Computed values

Formula & Space group & System & Theory & Computed band gap [eV] & experiment \\
\hline
forsterite (Mg2SiO4) & Pnma & - & AM05 & 4.8 & band gap = 8.7 eV (forsterite, 300 K, normal-incidence specular reflectance) \\
SrNa2GeS4 & R3c & - & HSE06+D3 & 4.0 & band gap = 3.8 eV (powder, optical absorption edge) \\
Bi4GeTe7 & P-3m1 & - & HSE06 & 1.2 & band gap = 0.22 eV (0 K) \\
chalcopyrite AlCuTe2 & - & on the r2SCAN+rVV10 structure & r2SCAN0 & 3.1 & band gap = 2.06 eV \\
HgBaSe2 & Pmc21 & - & HSEsol & 1.6 & band gap = 1.56 eV (optical diffuse reflectance spectroscopy) \\
Sr2PbO4-type SnCd2O4 & - & - & r2SCAN & 1.1 & - \\
Ta2K3AsS11 & Cc & - & r2SCAN+D3 & 2.1 & optical gap = 2.21 eV (powder, electronic absorption spectroscopy) \\
gamma-CuI & F-43m & - & HSE06+D3 & 2.7 & band gap = 2.95 eV (298 K) \\
HgTlCl3 & Pnma & on the r2SCAN+rVV10 structure & HSE06 with spin-orbit coupling & 3.4 & band gap = 2.74 eV (single crystal, 292 K, optical absorption edge) \\
CrLiGe2O6 & P21/c & - & B3LYP & 4.7 & - \\
Zn2PN3 & Cmc21 & on the r2SCAN structure & G0W0 from r2SCAN & 4.4 & band gap = 4.2 eV (powder, N K-edge X-ray emission and absorption spectroscopy) \\
zircon-type VYbO4 & - & - & B3LYP & 4.0 & optical gap = 3.79 eV (at an unstated temperature, by optical absorption, on a single crystal) \\